{"formula": "Li3Ni4MnO8", "sg": "#139", "xc": "r²SCAN", "mass density [g cm⁻³]": 5.40, "energy above the convex hull of competing phases [meV atom⁻¹]": 50, "crystal binding energy relative to isolated atoms [eV/atom]": 4.70, "N(E_F) [per eV per atom]": 0.20}
{"formula": "PbNb3S6", "sg": "P63/mcm", "xc": "r²SCAN", "mass density [g cm⁻³]": 5.12, "energy above the convex hull of competing phases [meV atom⁻¹]": -52, "crystal binding energy relative to isolated atoms [eV/atom]": 5.22, "N(E_F) [per eV per atom]": 0.30}
{"formula": "YPdSn", "sg": "#189", "xc": "r²SCAN", "atomic volume [Å^3/atom]": 21.7}
{"formula": "Sr4Ni2O3(PO4)2", "sg": "#166", "xc": "r²SCAN", "calculated band gap E_g [eV]": 2.58}
{"formula": "Ba2AgBi", "sg": "#225", "xc": "r²SCAN", "heat of formation [eV/atom]": -0.79}
{"formula": "PbF2 (lead fluoride)", "sg": "#129", "xc": "HSE", "atomic volume [Å^3/atom]": 15.9, "lab value": "PbF2 (Fm-3m): volume = 17.46 Å³/atom (diffraction)"}
{"formula": "Cs4Au3F13", "sg": "#119", "xc": "r²SCAN", "mass density [g cm⁻³]": 4.68, "crystal binding energy relative to isolated atoms [eV/atom]": 3.23}
{"formula": "LuFe2Si2", "sg": "#139", "xc": "r²SCAN", "atomic volume [Å^3/atom]": 15.0}
{"formula": "L21 Cu2TiAl", "xc": "GGA-PBE", "heat of formation [eV/atom]": -0.31}
{"formula": "Sr7S2Br10", "sg": "Pm", "xc": "HSE", "calculated minimum direct band gap [eV]": 3.61}
{"formula": "Ni2O3", "sg": "R-3", "xc": "r2SCANh", "atomic volume [Å^3/atom]": 8.9}
{"formula": "Pr3MnBi5", "sg": "P63/mcm", "case": "double counting: fixed, kelvin: 600", "xc": "PBEsol+DMFT at 600 K with a fixed double counting, paramagnetic", "remark": "4f levels left out; 4f moments left out", "DMFT bandgap E_g in the PM phase [eV]": 0.0, "maximum persistent local magnetic moment along one axis in the paramagnetic state (DMFT) [μB]": 3.7, "maximum instantaneous local moment along a single axis (DMFT) [μB]": 3.80}